Simulation summary

* GaAl3B2P6 (C2), Si substituting for P (next to 2 Al and 2 B), 1 in 18: DFT-PBEsol substitution energy 1.6 eV
* rhombohedral YScCS (R3m, no. 160), Pb substituting for Y, 1/13 substitution: TM (remark: doubtful: it includes the strain energy of another functional's geometry) substitution energy 4.3 eV
* hexagonal IrAl3 (P6_3/mmc, no. 194), Mo substituting for Ir, 12.5% Mo-doped: DFT-r2SCAN lattice constant a 4.273 Å, lattice constant c 7.826 Å, mean distance from the doped site to its 11 nearest neighbours 2.644 Å, change in volume per atom 1.147 %
* rhombohedral Hf2WTiC4 (R3m, no. 160), neutral Ti antisite on the W site, 32-atom host supercell: r2SCAN+SOC density of states within about 0.4 eV of the Fermi level 0.217 states/eV per atom
* monoclinic In3GaTeSe2S (P2/m, no. 10): HSE06+D3 density 5.141 g/cm³, mean distance to the nearest neighbour 2.569 Å, lattice constant a 6.903 Å, lattice constant b 3.979 Å, lattice constant c 17.21 Å, β of the conventional cell 90.32 °
* κ-Co3AlC (Pm-3m, no. 221): PBEsol+DMFT largest lasting moment of a d shell in the paramagnet 0.227 μB, largest instantaneous moment of a d shell 1.419 μB
* tetragonal Y2TiPd9 (P4/mmm, no. 123), neutral vacant Pd site (site 4 of 4), 24-atom host supercell: r2SCAN+D3(BJ)-ATM density of states within about 0.4 eV of the Fermi level 0.337 states/eV per atom
* Zr3RuO, (110)-oriented film, ca. 9 Å thick, in the ordered crystal's own setting, outermost Zr sites occupied by Hf: DFT-PBEsol work function 3.5 eV
* monoclinic AuRhGeSeS3 (C2/m, no. 12): DFT-r2SCAN volume 19 Å³ per atom
* hexagonal CsSnBi (P6_3mc, no. 186), (10-10) surface, 15.8 Å thick film: N12 (remark: doubtful: it includes the strain energy of another functional's geometry) surface energy 0.3 J/m²
* tetragonal Zr2MoGe2 (P4/mbm, no. 127): SevenNet-0 (machine-learned potential) volume 18 Å³ per atom
* Ti3CrCN3 (R3m), Sn substituting for Ti (site 1 of 3), 8.33% Sn: PBEsol+DMFT largest lasting moment of a d shell in the paramagnet 2.077 μB, largest instantaneous moment of a d shell 2.545 μB
* MgZn2Te3 (Cc), (010) surface, 13.2 Å film: DFT (LDA) electron affinity 3.7 eV
* LiCdInSe3 (P1): DFT-PBEsol bulk modulus 37 GPa
* monoclinic BiIn3S6 (P2_1/m, no. 11): PET-OMat-S+D3(BJ) (machine-learned potential) shear modulus (Hill average) 20.80 GPa, Young's modulus (Hill average) 53.24 GPa, Poisson's ratio (Hill average) 0.280, longitudinal speed of sound in a polycrystal 3.543 km/s, transverse speed of sound in a polycrystal 1.960 km/s, elastic Debye temperature 229.0 K
* α-GeSe (Pnma, no. 62), Fe substituting for Ge, 1/16 substitution: SOGGA11 net spin moment of the cell 4 μB, largest spin moment on one atom 3.220 μB
* orthorhombic Ni3Al2 (Fdd2, no. 43), (100) surface, 8.4 Å thick film: DFT-HSE06 (remark: doubtful: it includes the strain energy of another functional's geometry) surface energy 2.0 J/m²
* tetragonal LaPt4 (I4/mmm, no. 139): DFT-r2SCAN elastic Debye temperature 107.9 K
* La3FeC3 (Cmcm), (001) surface, 10.9 Å film: DFT-HSE06 density of states within about 0.2 eV of the Fermi level 0.352 states/eV per atom, spin polarisation near the Fermi level -4.67 %, largest spin moment on one atom 1.829 μB
* monoclinic Ta4NbMo2C7 (Cm, no. 8), neutral Mo antisite on the Ta site (site 3 of 4), pure-element reservoirs, 42-atom supercell: DFT-PBEsol formation energy 1.5 eV
* C40 TaSi2 (P6422), Re substituting for Ta, 1 in 18: SG4 density of states within about 0.4 eV of the Fermi level 0.293 states/eV per atom
* Pt3Cu (Cmmm), neutral Cu vacancy, 32-atom cell: DFT-r2SCAN mean outward shift of the defect site's first shell of neighbours -0.021 Å, largest shift of a host atom 0.027 Å
* rutile SnO2 (P4_2/mnm, no. 136): DFT-r2SCAN lattice constant a 4.766 Å, lattice constant c 3.208 Å [measured: a = 4.75, c = 3.19 Å (rutile type)]
* tetragonal Ca2RuIr3Si4 (P-4m2, no. 115), Ni substituting for Ru, 1/4 substitution: DFT-r2SCAN substitution energy 0.4 eV
* tetragonal ZrPd2Al5 (I4/mmm, no. 139): r2SCAN+D3(BJ)-ATM formation energy -0.7 eV per atom
* monoclinic Ga4N3As (Cm, no. 8), Pb substituting for Ga (next to 3 N), 1/16 substitution: OFR2 (remark: doubtful: it includes the strain energy of another functional's geometry) substitution energy 3.1 eV
* TiSnPtS6 (Cm), neutral Pt interstitial, 27-atom cell: HLE17 computed widest gap near the Fermi level 0.305 eV, computed gap between filled and empty levels 0.000 eV
* MgY3Pd2CuAl2 (Amm2), neutral Cu-on-Pd antisite, 36-atom cell, from the pure elements: DFT-PBEsol formation energy 1.3 eV
* rhombohedral Zn2SnGeO6 (R3, no. 146): DFT-PBEsol hole mass (harmonic mean over directions) 2.607 m_e, shear modulus (Hill average) 91.01 GPa, Young's modulus (Hill average) 237.6 GPa, highest zone-centre vibration of the computed cell 703.5 cm⁻¹, energy of mixing from ZnSnO3 and ZnGeO3 in the R3c structure 2.989 meV/atom, Poisson's ratio (Hill average) 0.305
* VCrMoMn3 (I4/mmm): DFT-r2SCAN (remark: doubtful: the cells may be in different spin or electronic states, so their differences needn't come from the stated change) density of states within about 0.4 eV of the Fermi level 0.750 states/eV per atom
* monoclinic Si3CSn2 (Cm, no. 8), (010) surface, 5.8 Å thick film: DFT-HSE06 work function 5.0 eV
* tetragonal Sr2SnO4 (P4_2/ncm, no. 138), Ag substituting for Sr, 1/8 substitution: DFT-HSE06 computed widest gap near the Fermi level 2.068 eV, computed gap between filled and empty levels 0.717 eV, net spin moment of the cell 1 μB, largest spin moment on one atom 0.325 μB [measured: undoped Sr2SnO4 (Cmce): optical gap = 4.6 eV (roughly, at an unstated temperature, by optical absorption)]